[r2SCAN] ScHfSnC (space group P-3m1): density of states at the Fermi energy = 0.42 per eV per atom
[r2SCAN] YRuPd2Ga4 (space group R-3m): maximum ρλ over the transport axes = 46.7 ×10⁻¹⁶ Ω m²
[HSE06] Li3MnF5 (space group P-1): computed direct gap Eg^dir = 5.80 eV
[r2SCAN] ordered Hf0.25Zr0.5Ti0.25 (space group I-4m2): absolute value of the nuclear quadrupole coupling constant of titanium = 3.74 MHz, maximum titanium nuclear quadrupole resonance (NQR) frequency = 0.801 MHz
[HSE06] Na2PbHf3O8 (space group R3m): computed energy band gap = 4.6 eV
[r2SCAN] YRuGe2 (space group P21/m): formation energy from the elements = -0.7 eV/atom
[r²SCAN+rVV10] Tl2(SH)Br (space group P21/m): occupation n_6s per Tl atom = 1.9, occupied Tl 6s band centre relative to the VBM = -4.14 eV, occupation n_6p per Tl atom = 0.9, occupation n_1s per H atom = 0.5, occupied H 1s band centre relative to the VBM = -5.04 eV, occupation n_3p per S atom = 4.5
[r2SCAN] Ba2H3F (space group Pmc21): average partial charge on barium by Bader partitioning = 1.50 e, average partial charge on hydrogen by Bader partitioning = -0.71 e, average partial charge on fluorine by Bader partitioning = -0.87 e
[r2SCAN] HfS2 (space group P21/m): effective hole mass parallel to b = 0.50 m0, mh at 22° to the (100) plane normal = 0.84 m0, mh* at 8° from [10−1] = 1.4 m0
[r2SCAN] TlLa2IO8 (space group C2/m): density of states effective mass for electrons = 0.66 m0, conduction band effective density of states Nc at 300 K = 1.3e+19 cm⁻³, energy difference between the first and second conduction bands = 1.72 eV, effective mass of holes = 2.9 m0, valence band DOS mass = 3.3 m0, Nv at 300 K = 1.5e+20 cm⁻³
[r2SCAN] FrCu(SO4)2 (space group P-1): electron effective mass along a direction 7° from [100] = 13 m0
[r²SCAN+U] BiFe2CmO6 (space group Pmc21): average atomic basin volume of bismuth from Bader analysis = 16.6 Å^3, average atomic basin volume of iron from Bader analysis = 7.4 Å^3, average QTAIM atomic volume of Cm = 16.2 Å^3, average atomic basin volume of oxygen from Bader analysis = 12.0 Å^3
[r2SCAN] La3Ni2Rh2Si4 (space group Immm): occupation n_4d per Rh atom = 8.4, centre of gravity of the occupied Rh 4d states with respect to the Fermi energy = -2.56 eV, occupation n_3p per Si atom = 2.9, centre of gravity of the occupied Si 3p states with respect to the Fermi energy = -3.08 eV
[r²SCAN+rVV10] SrCaLa2Se4 (space group P2/m): reflectance dip wavelength = 490 nm, reflectivity at the bottom of the spectral dip = 9 %
[r2SCAN] HfNb2In (space group P4/mmm): absolute value of the nuclear quadrupole coupling constant of niobium = 30.8 MHz, maximum niobium nuclear quadrupole resonance (NQR) frequency = 5.10 MHz, EFG Vzz (In) = -2.45 ×10²¹ V/m², η of the EFG at In = 0.00, absolute value of the nuclear quadrupole coupling constant of indium = 45.7 MHz, maximum indium nuclear quadrupole resonance (NQR) frequency = 7.61 MHz
[r2SCAN] Mn2RhIr6 (space group C2/m): magnitude of the Mn spin magnetic moment with spin-orbit coupling = 3.54 μ_B
[r2SCAN] NpFe (space group Fd-3m): unscreened Drude plasma energy = 2.55 eV, lowest plasmon frequency = 14.80 eV, total solar absorptance of an opaque surface = 36 %, VLT (10 nm film) = 9 %, ⟨ε2^inter⟩ (800–2500 nm) = 54
[HSE06] Tl2UGeS4 (space group P2/m): computed energy band gap = 1.5 eV
[r2SCAN] PtAs2 (space group Pa-3): bulk elastic modulus = 153 GPa; vs experimental value: bulk modulus = 220 GPa (high-pressure equation of state)
[r2SCAN] La2O (space group P4/mmm): atomic volume = 23 Å^3/atom
[HSE06] KCoTaS3 (space group P21/m): computed energy band gap = 0.1 eV
[r2SCAN] Ni3Rh3Pt2 (space group Pmmm): density of states at the Fermi energy = 1.04 per eV per atom
[r2SCAN] Ac2MnSnS6 (space group P21/c): closest Mn–S contact distance = 2.49 Å, closest Sn–S contact distance = 2.54 Å, closest Ac–S contact distance = 3.00 Å
[r²SCAN+rVV10] CsICl2 (space group R-3m): occupation n_5p per Cs atom = 6.0, occupied Cs 5p band centre relative to the VBM = -6.81 eV, occupation n_5p per I atom = 4.8, occupied I 5p band centre relative to the VBM = -1.30 eV, occupation n_3p per Cl atom = 5.5, occupied Cl 3p band centre relative to the VBM = -1.98 eV